Simulation summary

r2SCAN gives SrTiN2O8 (C2/c) a hole effective mass (harmonic mean over directions) of 1.618 m₀.
When unstrained Zn2SiO4 (R-3) is measured, the volume is 12.42 Å³/atom (diffraction). PET-MAD-S 1.6 (machine-learned potential) gives zinc orthosilicate-II (-3% uniaxial strain along [001]) a cell volume per atom of 11.2 A^3/atom.
HLE16 gives ordered Ge0.75Si0.25C (P-6m2) a hole effective mass (harmonic mean over directions) of 0.947 m₀.
PBEsol predicts that CrIr5As (P4/mmm) has a net spin moment of 0.11 μB/atom.